First-principles data

DFT-r2SCAN predicts that D023 HfAl3 (space group I4/mmm) (+1.5% biaxial strain in the (100) plane) has an atomic volume of 17.2 Å^3/atom. DFT-PBEsol predicts that Cr$_2$VWMn$_4$ (space group R$\bar{3}$m) (biaxially strained by +2.25% in the (0001) plane) has an atomic volume of 11.8 Å^3/atom. DFT-PBEsol gives Co$_7$NiSi$_8$ (space group R3) (biaxially strained by -0.75% in the (0001) plane) an atomic volume of 10.5 Å^3/atom. Measurements on NaBiO2 (C2/c) find a volume of 15.60 Å³/atom (diffraction). DFT-PBE predicts that NaBiO$_2$ (space group C2/c) has an atomic volume of 16.1 Å^3/atom. PET-OMat-S (machine-learned potential) gives BiSb (space group R3m) (biaxially strained by +4.5% in the (11$\bar{2}$0) plane) an atomic volume of 36.6 Å^3/atom. DFT-r2SCAN gives Pb$_2$TiVO$_6$ (space group P4/mmm) an atomic volume of 11.9 Å^3/atom. Experiment gives unstrained CdO (Fm-3m) a volume of 12.94 Å³/atom (diffraction). DFT-PBEsol gives CdO (space group F$\bar{4}$3m) (biaxially strained by -1% in the (110) plane) an atomic volume of 16.2 Å^3/atom. DFT-PBEsol gives ordered Sn$_{0.2}$Si$_{0.8}$C (space group P3m1) (biaxially strained by -0.8% in the (0001) plane) an atomic volume of 11.2 Å^3/atom. PW91 predicts that InGaAl2As3Sb (space group P21) (at 6 GPa) has an atomic volume of 24.5 Å^3/atom. Experimentally, unstrained TiO2 (P42/mnm) has a volume of 10.39 Å³/atom (300 K, diffraction). DFT-r2SCAN gives rutile (TiO$_2$) (biaxially strained by +3% in the (100) plane) an atomic volume of 10.6 Å^3/atom. DFT-r2SCAN gives LiAg$_3$Pd$_2$H$_4$ (space group Amm2) ([100] axis strained uniaxially by +2%) an atomic volume of 11.3 Å^3/atom. DFT-PBEsol predicts that SnSi$_2$Ge$_3$ (space group Cm) has an atomic volume of 23.7 Å^3/atom. DFT-PBE gives InAgO (space group C2/m) an atomic volume of 20.5 Å^3/atom. In experiments on unstrained BaTiO3 (Amm2), the volume is 12.85 Å³/atom (diffraction). DFT (LDA) predicts that orthorhombic perovskite BaTiO$_3$ (biaxially strained by +3.6% in the (001) plane) has an atomic volume of 13.0 Å^3/atom. r²SCAN+D3(BJ) gives Mo2SSe2Te (space group Pm) (-3% uniaxial strain along [010]) an atomic volume of 20.6 Å^3/atom. As measured, SiZrO4 (I41/amd) has a volume of 10.88 Å³/atom (diffraction). DFT (LDA) gives SiZrO4 (space group Cmmm) an atomic volume of 10.1 Å^3/atom. BLYP gives PdAuSn$_2$ (space group P$\bar{3}$m1) an atomic volume of 24.0 Å^3/atom. rVV10 gives Bi$_5$SbSe$_2$Te$_7$ (space group P3m1) (biaxially strained by +1% in the (0001) plane) an atomic volume of 34.6 Å^3/atom. DFT-PBEsol gives HfZr$_2$TiO$_8$ (space group Pmm2) (under 3 GPa pressure) an atomic volume of 10.3 Å^3/atom. GFN1-xTB (tight binding) predicts that ordered Ga$_{0.75}$Al$_{0.25}$P (space group R3m) (under 6 GPa pressure) has an atomic volume of 20.6 Å^3/atom. DFT-PBEsol gives GeHf$_2$O$_6$ (space group C222) (under 1 GPa pressure) an atomic volume of 21.4 Å^3/atom. DFT-PBE gives ZrAlC$_2$ (space group P4/mmm) an atomic volume of 11.7 Å^3/atom. When CoPt (P4/mmm) is measured, the volume is 13.34 Å³/atom (diffraction). DFT-PBEsol predicts that L11 CoPt (space group R$\bar{3}$m) has an atomic volume of 13.0 Å^3/atom. PET-MAD-S 1.6 (machine-learned potential) gives TaO$_2$F (space group P4/mmm) ([001] axis strained uniaxially by -3.6%) an atomic volume of 14.6 Å^3/atom. PET-OMat-S (machine-learned potential) gives VNbCN (space group P3m1) an atomic volume of 10.0 Å^3/atom. Measurements on Au (Fm-3m) find a volume of 16.96 Å³/atom (diffraction). DFT-PBEsol predicts that 4H-Au (space group P6$_3$/mmc) (initial space group P63/mmc) has an atomic volume of 17.0 Å^3/atom. DFT (LDA) gives MgHfO$_3$ (space group P4mm) an atomic volume of 13.1 Å^3/atom. DFT-r2SCAN gives GaAl$_2$As$_2$Sb (space group P3m1) an atomic volume of 25.0 Å^3/atom. GFN1-xTB (tight binding) gives ordered Sn$_{0.25}$Ge$_{0.375}$Si$_{0.375}$ (space group Pm) (biaxially strained by -1.2% in the (001) plane) an atomic volume of 24.8 Å^3/atom. DFT (LDA) predicts that BaSrPb$_2$O$_6$ (space group P4/mmm) has an atomic volume of 14.8 Å^3/atom. PBE+D3(BJ) gives HfZrSe3Te3 (space group Pm) an atomic volume of 25.8 Å^3/atom. r²SCAN+D3(BJ) predicts that In$_2$GaAlAs$_4$ (space group Pmm2) has an atomic volume of 25.1 Å^3/atom.